Calculated properties

V7WCN5 [Amm2], +1.8% shear strain between [100] and [010]; r2SCAN; average nearest-neighbour interatomic distance 2.004 angstrom; shortest C–neighbor distance in the first coordination shell 1.878 angstrom; distance from carbon to the furthest atom in its first coordination sphere 2.075 angstrom
In2PSb [P-4m2], P-4m2 order with 67% unlike pairs; PBE; calculated density 5.092 g/cm³; average nearest-neighbour interatomic distance 2.683 angstrom
Fe2CaSe4 [I41/amd]; MACE-MPA-0 (machine-learned potential) (remark: doubtful: it relaxed to a cell whose proportions differ from the given one's by over 8%); ΔEf -0.50 eV per atom
PdK2C2 [P-3m1], +2.4% [0001] uniaxial strain; PBE; lattice parameter a 5.141 angstrom; unit-cell parameter c 5.412 angstrom; calculated density 2.797 g/cm³; average nearest-neighbour interatomic distance 2.133 angstrom; shortest C–neighbor distance in the first coordination shell 1.279 angstrom; distance from carbon to the furthest atom in its first coordination sphere 1.279 angstrom [experiment: unstrained PdK2C2 (P-3m1): a = 5.106 Å (298 K, neutron powder diffraction)]
TiPtSSe3 [P3m1]; r2SCAN+rVV10 (remark: doubtful); mean density of states in a window of roughly ±0.2 eV centred on EF 0.199 states/eV per atom
GaCd2CuSe4 [I-42m]; PBEsol+D3(BJ); volume 23.9 Å^3/atom
AlGaBN3 [P3m1], at a pressure of 4.5 GPa; PBEsol; effective mass of electrons 0.38 m_0
wurtzite GaN [P63mc]; r2SCAN; volume 11.7 Å^3/atom [experiment: volume = 11.52 Å³/atom (diffraction)]
Mo2S3Se, nanosheet, ε_biax = +1% in plane; vdW-DF-cx; effective mass of electrons 0.48 m_0
α-Fe, (111)-plane biaxial strain: +1.5%; MEAM (force field); strain energy 5.971 meV per atom; avg. in-plane stress (+ = tension) 5.286 GPa
AlIn2P2As [P3m1], at a pressure of 0.5 GPa; PBE (remark: without LO-TO splitting); top zone-centre optical mode 415 cm^-1
SnSi4C3Ge2 [R3m], at a pressure of 2 GPa; LDA; volumetric change -1.527 %